Simulation summary

Task: estimate the DFT (r2SCAN) result for orthorhombic InNbO₄ [Cmmm, #65].
Answer: volume 12.4 A^3/atom
When InNbO4 (P2/c) is measured, the volume is 11.96 Å³/atom (diffraction).

Task: estimate the optB88-vdW result for trigonal CsAgPbF₆ [P312, #149] (remark: doubtful: it relaxed to a cell whose proportions differ from the given one's by over 8%).
Answer: volume 21.9 A^3/atom

Task: estimate the DFT (PBEsol) result for orthorhombic Sr₂ZnSi [Amm2, #38].
Answer: volume 28.6 A^3/atom

Task: estimate the hybrid DFT (HSE06) result for orthorhombic Hf₂TiZr₆Ag₃ [Cmmm, #65] (+1.5% biaxial strain in the (001) plane).
Answer: volume 21.4 A^3/atom

Q: What does DFT (LDA) give for AlB4P3As2 [R3m]?
A: The volume is 13.8 A^3/atom.

Task: estimate the WC result for trigonal AlSiP [P3m1, #156] (-4.5% uniaxial strain along [0001]).
Answer: volume 20.2 A^3/atom

Task: estimate the PET-MAD-S 1.6+D3(BJ) (machine-learned potential) result for SrH2S2 [P-3m1].
Answer: volume 21.7 A^3/atom

Q: What does DFT (r2SCAN) give for tetragonal WZn₂Ga [P4/mmm, #123]?
A: The volume is 14.3 A^3/atom.

Q: What does DFT (r2SCAN) give for SrCuBiSe3 [P21/m]?
A: The volume is 26.6 A^3/atom.

Q: What does DFT (PBEsol) give for monoclinic Tl₂ZrCl₄IBr [Cm, #8] (+1.5% biaxial strain in the (001) plane)?
A: The volume is 31.0 A^3/atom.

Task: estimate the r²SCAN+SOC result for rhombohedral Y₃Se₂SF₃ [R32, #155].
Answer: volume 17.8 A^3/atom

Task: estimate the PET-OMAD-S (machine-learned potential) result for hexagonal AuAg₃ [P6₃/mmc, #194].
Answer: volume 16.7 A^3/atom

Q: What does MACE-MPA-0+D3(BJ) (machine-learned potential) give for monoclinic CoAsO₄ [C2/m, #12]?
A: The volume is 10.7 A^3/atom.

Q: What does r²SCAN+rVV10 give for trigonal ZrSeTe [P-3m1, #164]?
A: The volume is 28.4 A^3/atom.

Task: estimate the r²SCAN+rVV10 result for BaSn2 [P-3m1].
Answer: volume 35.3 A^3/atom
In experiments on it, the volume is 34.65 Å³/atom (293 K, diffraction).

Q: What does rev-vdW-DF2 give for orthorhombic In₂S₂Se [Immm, #71]?
A: The volume is 25.2 A^3/atom.

Q: What does DFT (PBEsol) give for CsAsTe2 [R3m]?
A: The volume is 34.3 A^3/atom.

Q: What does DFT (r2SCAN) give for Ba4P2ClBr [P2/m]?
A: The volume is 36.7 A^3/atom.

Task: estimate the DFT (r2SCAN) result for Pb2Cd2S3Te [Pm] (+1.5% uniaxial strain along [010]).
Answer: volume 30.5 A^3/atom

Q: What does r²SCAN+rVV10 give for KCo2As2 [I4/mmm]?
A: The volume is 18.7 A^3/atom.

Task: estimate the PET-OMat-S (machine-learned potential) result for YAlGa [P-6m2].
Answer: volume 20.8 A^3/atom

Task: estimate the hybrid DFT (HSE06) result for tetragonal FeCu₄S₄ [I-42m, #121] (+2% uniaxial strain along [001]).
Answer: volume 17.3 A^3/atom

Task: estimate the SG4 result for hexagonal BaNi₂Cu₃ [P6/mmm, #191].
Answer: volume 15.2 A^3/atom

Q: What does DFT (r2SCAN) give for rhombohedral Cs₂KInCl₆ [R-3, #148]?
A: The volume is 33.0 A^3/atom.

Q: What does MACE-MPA-0 (machine-learned potential) give for β-cristobalite SiO₂ [I-42d, #122] (-0.8% biaxial strain in the (001) plane)?
A: The volume is 15.6 A^3/atom.
Experimentally, unstrained SiO2 (P3221) has a volume of 12.55 Å³/atom (diffraction).

Task: estimate the hybrid DFT (HSE06) result for TaAuAl [P63/mmc].
Answer: volume 16.5 A^3/atom

Q: What does SCAN+rVV10 give for orthorhombic ordered Sn₀.₂₅Ge₀.₁₂₅Si₀.₆₂₅ [Cmm2, #35]?
A: The volume is 23.4 A^3/atom.

Q: What does PET-OMAD-S (machine-learned potential) give for tetragonal CaCuPtSi₂ [I-4m2, #119]?
A: The volume is 16.4 A^3/atom.

Task: estimate the PET-OMat-S (machine-learned potential) result for rhombohedral InGa₄PSb₄ [R3m, #160].
Answer: volume 29.4 A^3/atom

Task: estimate the DFT (PBEsol) result for NaCl-type BaO.
Answer: volume 20.7 A^3/atom

Q: What does DFT (r2SCAN) give for trigonal Ga₃N₂As [P3m1, #156] (+2% biaxial strain in the (10-10) plane)?
A: The volume is 15.0 A^3/atom.

Task: estimate the DFT (PBEsol) result for tetragonal CaPtFeSi₂ [I-4m2, #119].
Answer: volume 15.8 A^3/atom